DFT results

## Cs$_{2}$Pb$_{2}$O$_{3}$ (cesium lead oxide) in R3m
DD-r2SCANH with spin-orbit coupling results
calculated energy band gap: 4.66 eV

## XeO$_{2}$F$_{2}$ in Cmcm
HSE06 results
calculated energy band gap: 4.34 eV

## CsI2Cl in Pnma
r2SCAN+rVV10 results
calculated energy band gap: 2.26 eV

## Na$_{3}$SbO$_{4}$ (sodium orthoantimonate) in P2/c
HSE06 results
calculated energy band gap: 4.15 eV

## KLiBe5F12 in P21
r2SCAN+rVV10 results
calculated energy band gap: 7.56 eV

## SbO$_{2}$(OH) in Fdd2
G0W0 with spin-orbit coupling results
calculated energy band gap: 4.20 eV

## (C$_{3}$H$_{9}$S)$_{2}$(B$_{12}$H$_{12}$) in R$\bar{3}$
HSE06 results
calculated energy band gap: 6.18 eV

## half-Heusler TiIrSb
HSE06 results
calculated energy band gap: 1.70 eV
observed: optical gap = 2.4 eV (diffuse reflectance)

## ScAuGe (scandium gold germanide) in P6$_{3}$mc
r2SCAN results
calculated energy band gap: 0.00 eV

## LaLuW$_{2}$N$_{6}$ (lanthanum lutetium tungsten nitride) in Pc
HSE06 results
calculated energy band gap: 1.80 eV

## ZrIBr in C2/m
r2SCAN+rVV10 results
calculated energy band gap: 0.51 eV

## Sr$_{3}$CrN$_{3}$ (strontium chromium nitride) in P6$_{3}$/m
r2SCAN results
calculated energy band gap: 0.00 eV